First-principles data

HgIn4As4Se (space group R3m); Boltzmann equation in r2SCAN+rVV10 (remark: without scattering by electrons); anisotropy factor κ_lat(max)/κ_lat(min) at T = 300 K from the BTE with the r2SCAN meta-GGA 3.05; minimum principal component of κph(300 K) from the BTE at the r²SCAN level 1.15 W m⁻¹ K⁻¹; r2SCAN BTE lattice thermal conductivity at 300 K, averaged over x, y and z 2.73 W m⁻¹ K⁻¹; r²SCAN+rVV10 κl,avg at T = 300 K and grain size d = 20 nm 1.34 W m⁻¹ K⁻¹
La4P2Cl3 (space group P-3m1); isotropic Eliashberg theory in r2SCAN; superconducting transition temperature from isotropic Eliashberg theory 0.9 K
CuCdVO4 (space group Cmcm), (112) facet; r2SCAN+U; surface energy 0.72 J m-2
Rb2Mg5Ga3 (space group I4/mmm); r²SCAN; total magnetic moment per atom 0.00 μB/atom
BaSi2O5 (space group C2/c); r2SCAN0; computed minimum vertical gap between the valence and conduction bands 7.67 eV; ρ 3.76 g/cm³; energy above the lowest-energy combination of other phases -3 meV atom⁻¹; vs measured: BaSi2O5 (sanbornite (β, orthorhombic), Pnma): density = 3.7 g/cm³
BaUO4 (space group Pbcm); r²SCAN; shear modulus G 41 GPa; Young modulus 108 GPa
spinel Fe2GeO4, temperature: 300, mass of: O, mass: 4.0; Boltzmann equation in the hybrid HSE06, with O's mass set to 4 (remark: without scattering by spins, k-mesh untested); ⟨κl⟩ (300 K, BTE, HSE06, one element assigned a different mass) 19.06 W m⁻¹ K⁻¹; phonon thermal conductivity κph in the best heat-conducting direction at 300 K from HSE06 Boltzmann transport, with the mass of one atomic species altered 19.78 W m⁻¹ K⁻¹; lattice thermal conductivity along the least conductive direction at 300 K (BTE, HSE06, atomic mass of one element changed) 17.63 W m⁻¹ K⁻¹; ratio of maximum to minimum directional lattice thermal conductivity at 300 K from the Boltzmann transport equation with HSE06 and a modified atomic mass for one element 1.12; average isotopically pure lattice thermal conductivity at 300 K (BTE, HSE06, atomic mass of one element changed) 19.60 W m⁻¹ K⁻¹; a-axis phonon thermal conductivity κph at T = 300 K from HSE06 Boltzmann transport with one element's mass artificially changed 19.78 W m⁻¹ K⁻¹
Ca2LaAgF8 (space group I4/mmm); Boltzmann equation in r2SCAN; wave-like tunneling fraction of the lattice thermal conductivity at 300 K calculated with r2SCAN 17.14 %; anisotropy factor κ_lat(max)/κ_lat(min) at T = 300 K from the BTE with the r2SCAN meta-GGA 1.07; minimum principal component of κph(300 K) from the BTE at the r²SCAN level 2.72 W m⁻¹ K⁻¹; mean fractional phonon linewidth ⟨Γ/ω⟩ at T = 300 K from r²SCAN 5.0 %; r2SCAN BTE lattice thermal conductivity at 300 K, averaged over x, y and z 2.84 W m⁻¹ K⁻¹
ZrW2 (space group Fd-3m); r²SCAN; ρ 13.72 g/cm³; energy above the lowest-energy combination of other phases -135 meV atom⁻¹; atomization energy per atom 7.34 eV atom⁻¹; N(EF) 0.39 per eV per atom; vs measured: density = 14.31 g/cm³ (Cu2Mg type)
ZnAlON (space group Pca21), (010) facet; r²SCAN; surface energy 1.13 J m-2
LiMgAlH6 (space group P321); HSE; computed minimum vertical gap between the valence and conduction bands 4.76 eV
BaO3 (space group Aea2); r2SCAN+rVV10; ρ 4.69 g/cm³; energy above the lowest-energy combination of other phases 111 meV atom⁻¹; atomization energy per atom 4.22 eV atom⁻¹
Ga2UO6 (space group P-31m); r2SCAN+U; ΔHf -2.66 eV atom⁻¹
LiAg3O4 (space group P-1), temperature: 300; r²SCAN; four-phonon scattering rate of heat-carrying phonons normalized to their total rate at 300 K (Boltzmann equation, r2SCAN functional) 8.4 %; phonon mean free path at which the normalized cumulative κL reaches 0.5 (BTE with r2SCAN, T = 300 K) 18.4 nm
CrVO4-type InPO4 (space group Cmcm); r²SCAN; K0 101 GPa; vs measured: bulk modulus = 97 GPa (powder, synchrotron XRD in a diamond anvil cell)
ZnAlAsS (space group R3m); PBEsol, with HSE06's band energies; weighted electron mobility μ(m*_DOS/me)^(3/2) 53 cm2/V·s; electron mobility along the c axis of a tetragonal, trigonal or hexagonal crystal 650 cm2/V·s